Computed values

AM05 predicts that rhombohedral titanium phosphide (TiP) (#160) has a mean atomic volume of 15 Å^3/atom.
GGA-PBEsol gives Al2NP (P3m1) a C44 of 48.86 GPa, a Poisson's ratio from the Hill-averaged bulk and shear moduli of 0.295, an empirically estimated Vickers hardness of 8.382 GPa, a longitudinal sound velocity v_l (polycrystalline) of 8.336 km s⁻¹, a v_t (polycrystal) of 4.494 km s⁻¹ and a Debye temperature from elastic constants of 606.3 K.
r²SCAN+SOC gives PtTe5 (P2/m) a heat of formation of -0.2 eV per atom.
GGA-PBEsol predicts that rhombohedral Sc3In2Al2N7 (#166) (-2% equibiaxial strain in (0001)) has a lowest optical-branch frequency at the BZ center (negative for an imaginary mode) of 76.68 cm^-1.
GGA-PBEsol predicts that tetragonal MnFe2Al2In (#139) has a heat of formation of -0.1 eV per atom.
GGA-PBEsol gives tetragonal scandium monotelluride (ScTe) (#129) a ρλ perpendicular to the c-axis of 13.34 10⁻¹⁶ Ω m², a (ρλ)_c of 41.04 10⁻¹⁶ Ω m² and an E − E(NiAs-type) of 42.53 meV/atom.
HSE06+D3(BJ) gives monoclinic ordered In0.5Ga0.5SeI (#8) (+0.75% equibiaxial strain in (010)) a lowest optical-branch frequency at the BZ center (negative for an imaginary mode) of 31.58 cm^-1.
rVV10 predicts that triclinic CF5NS2 (#2) (under an applied pressure of 2 GPa) (remark: without LO-TO splitting) has a highest phonon wavenumber at q = 0 (without LO–TO splitting) of 1881 cm^-1.
MACE-MPA-0+D3(BJ) (machine-learned potential) gives trigonal Hf3S4Se2 (#156) a VRH shear modulus G of 24.66 GPa, a polycrystalline Young's modulus (Hill) of 61.09 GPa, a C11 of 138.2 GPa, a C12 of 25.45 GPa, a C13 of 8.23 GPa and a C33 of 45.08 GPa.
GGA-PBEsol predicts that SrZnGaGe2 (I-4m2) has a bulk modulus K of 58 GPa.
PET-OMAD-S (machine-learned potential) gives cubic Pb3P4 (#215) a mean atomic volume of 26 Å^3/atom.
HLE16 gives rhombohedral ScIn3O6 (#146) (constrained to the YIn3O6 lattice) a theoretical band gap of 2.8 eV.
DD-r²SCANH gives trigonal WSSe (#164) (-2.4% equibiaxial strain in (0001)) a theoretical band gap of 1.4 eV. When WSSe (P3m1) is measured, the optical gap is 1.89 eV (film, 1 layer, 4 K, reflectance contrast and photoluminescence).
r²SCAN gives cubic Ti2MoNi (#225) (constrained to the Ti2MoAl lattice) an average DOS within approximately ±0.2 eV of the Fermi level of 0.481 states/eV per atom, a mean Fermi speed of 3.369 10⁵ m/s, a spin polarization near the Fermi level of 19.92 %, a largest single-site spin moment (m_max) of 0.348 μB, a direction-averaged ω_p of 3.063 eV and a ρ × λ (directional average) of 21.82 10⁻¹⁶ Ω m².
TPSS gives cubic boron nitride (uniaxial strain ε = -2.4% along [001]) a theoretical band gap of 4.1 eV. In experiments on unstrained BN (zincblende, F-43m), the band gap is 6.2 eV (298 K).
rSCAN gives trigonal ZrHf2SSe5 (#156) (under an applied pressure of 1 GPa) a theoretical band gap of 0.6 eV.
r²SCAN+D3(BJ) predicts that AuAsSe (Cm) has a heat of formation of 0.0 eV per atom.
HSE predicts that monoclinic GeSbF5 (#15) has a theoretical band gap of 3.7 eV.
r²SCAN+D3(BJ) predicts that triclinic AuSeH (#2) has a mean atomic volume of 21 Å^3/atom.
GGA-PBEsol gives cubic ordered Sr0.5Ca0.5Al2O4 (#216) a mean atomic volume of 11 Å^3/atom.
GGA-PBEsol predicts that Sc3AlO6 (R-3) has a lowest optical-branch frequency at the BZ center (negative for an imaginary mode) of 169.8 cm^-1, a ⟨ε_∞⟩ of 4.341, an orientationally averaged refractive index in the long-wavelength limit of 2.084 and an optical birefringence (extraordinary minus ordinary) of -0.015.
GGA-PBEsol gives rhombohedral RbScIn2I6 (#146) a C13 of 10.66 GPa, a C33 of 12.77 GPa, a C44 of 5.20 GPa, a Poisson's ratio from the Hill-averaged bulk and shear moduli of 0.419, a longitudinal sound velocity v_l (polycrystalline) of 1.901 km s⁻¹ and a v_t (polycrystal) of 0.709 km s⁻¹.
WC gives D022 VPd3 ([100], [001] shear strain component = +4.5%) a magnetization M of 0.1 μB/atom.
GGA-PBEsol predicts that monoclinic Ag2PbBr4 (#12) (+0.75% equibiaxial strain in (010)) has a strain energy E_s of 0.205 meV/atom and a mean in-plane stress σ_∥ (positive = tensile) of 0.129 GPa.
GGA-PBEsol predicts that NaAs3 (R-3m) has a heat of formation of 0.4 eV per atom.
r²SCAN gives rhombohedral CdPbF6 (#148) a lowest optical-branch frequency at the BZ center (negative for an imaginary mode) of 91.58 cm^-1, a ⟨ε_∞⟩ of 2.519, an orientationally averaged refractive index in the long-wavelength limit of 1.587 and an optical birefringence (extraordinary minus ordinary) of 0.033.
GGA-PBEsol predicts that tetragonal Nb2Ni3RhAl6 (#107) has a theoretical band gap of 0.0 eV.
HSEsol predicts that tetragonal AgCu8 (#139) has a theoretical band gap of 0.0 eV.
DD-r²SCANH predicts that orthorhombic Ga2Al3P3Bi2 (#44) has a theoretical E_g^dir of 0.968 eV.
PET-OMAD-S (machine-learned potential) predicts that hexagonal close-packed lithium (remark: without LO-TO splitting) has a highest phonon wavenumber at q = 0 (without LO–TO splitting) of 326 cm^-1.
PBEsol+D3(BJ) gives wurtzite beryllium oxide (#186) ([1-100], [11-20] shear strain component = +4.5%) a lowest optical-branch frequency at the BZ center (negative for an imaginary mode) of 318.0 cm^-1, a ⟨ε_∞⟩ of 3.129 and an orientationally averaged refractive index in the long-wavelength limit of 1.769. As measured, unstrained BeO (hexagonal, P63mc) has a refractive index of 1.719 (293 K). As measured, unstrained BeO (wurtzite, P63mc) has an electronic permittivity of 2.95.
r²SCAN predicts that hexagonal Ba2Ag2AsBi (#187) has an average DOS within approximately ±0.2 eV of the Fermi level of 0.022 states/eV per atom.